We ran mBEEF on CuAgN2C2O2 in P-1 and found that its calculated VBM–CBM gap is 2.00 eV.
We ran N12-SX on the indium aluminum gallium sulfide In₂AlGaS₄ in No. 5 and found that its calculated VBM–CBM gap is 0.99 eV.
We ran HSE06 hybrid DFT on tantalum monophosphide in No. 109 (+3% biaxial (100) strain at constant perpendicular cell length) and found that its calculated VBM–CBM gap is 0.00 eV. In experiments on unstrained TaP (I41md), the band gap is 0 eV (metallic, no gap).
We ran r2SCAN meta-GGA on Y3Ir2AgIn3 in P-62m (at 2 GPa) and found that its calculated VBM–CBM gap is 0.00 eV.
We ran HSE06 hybrid DFT on MgCdPbHgSe₄ in No. 82 and found that its calculated VBM–CBM gap is 1.65 eV.
When lanthanum zirconium oxide in No. 12 is calculated with HSE06 hybrid DFT, the calculated VBM–CBM gap is 5.69 eV.
When the yttrium cobalt indium sulfide Y₃CoInS₇ in No. 173 is calculated with HSE06 hybrid DFT (remark: doubtful: the run may have ended in a false, metastable or unconverged electronic or spin state), the calculated VBM–CBM gap is 0.00 eV.
We ran GW (G₀W₀@PBE) on wurtzite beryllium monoxide in No. 186 and found that its calculated VBM–CBM gap is 10.38 eV. Experimentally, it has a band gap of 10.59 eV (ground-state structure, not zinc-blende).
We ran GGA-PBEsol on the lutetium zinc silicide Lu₂Zn₃Si in No. 69 (using the Sc₂Zn₃Si cell parameters) and found that its calculated VBM–CBM gap is 0.00 eV.
We ran r2SCAN meta-GGA on the tin silicide SnSi₃ in No. 115 and found that its calculated VBM–CBM gap is 0.25 eV.
We ran HSE06 hybrid DFT on CoNi3 in P-6m2 (+0.5% biaxial strain in the (0001) plane) and found that its calculated VBM–CBM gap is 0.00 eV.
We ran HSE06 hybrid DFT on Bi₂SbS₄ in No. 74 and found that its calculated VBM–CBM gap is 0.00 eV.
When Ni₂CuIn₅ intermetallic in No. 44 is calculated with HSE03, the calculated VBM–CBM gap is 0.00 eV.
We ran GGA-PBEsol on Be₂Zn₂STe₃ in No. 25 and found that its calculated VBM–CBM gap is 1.48 eV.
We ran PBE0 on Ag₂ZnSnSTe₃ in No. 8 (+2% biaxial (001) strain at constant perpendicular cell length) and found that its calculated VBM–CBM gap is 0.99 eV.
We ran HSE06 hybrid DFT on Zr₂Ti₂IrCu intermetallic in No. 123 and found that its calculated VBM–CBM gap is 0.00 eV.
We ran ωB97X on the rubidium copper fluoride RbCuF₆ in No. 166 and found that its calculated VBM–CBM gap is 7.59 eV.
We ran GGA-PBEsol on CoAg₂AuIn₂ intermetallic in No. 156 (using the CoAg₂CuIn₂ cell parameters) and found that its calculated VBM–CBM gap is 0.00 eV.
When GeBiSbTe₄ in No. 8 is calculated with DFT-LDA, the calculated VBM–CBM gap is 0.33 eV. In the lab, GeBiSbTe4 (trigonal, R-3m) shows a band gap of 0.2 eV.
We ran GLLB-SC on H2Ca2O3 in P-3m1 (+1.6% uniaxial strain along [11-20], other dimensions held) and found that its calculated VBM–CBM gap is 7.56 eV.
When CH₆N₃O₄Re in No. 2 is calculated with HSE06+D3(BJ), the calculated VBM–CBM gap is 4.85 eV.
When In₃Al₂Sb₂As₃ in No. 44 (+1% (010) biaxial strain) is calculated with HSE06 hybrid DFT, the calculated VBM–CBM gap is 0.64 eV.
We ran GGA-PBEsol on L12 Fe₃Ga in No. 221 (uniaxial strain ∥ [110]: +2%, transverse dimensions constant) and found that its calculated VBM–CBM gap is 0.00 eV.
We ran GW (G₀W₀@PBEsol) on GaAl3BP5 in R3m (+1% biaxial strain in the (10-10) plane, other dimensions held) and found that its calculated VBM–CBM gap is 1.71 eV.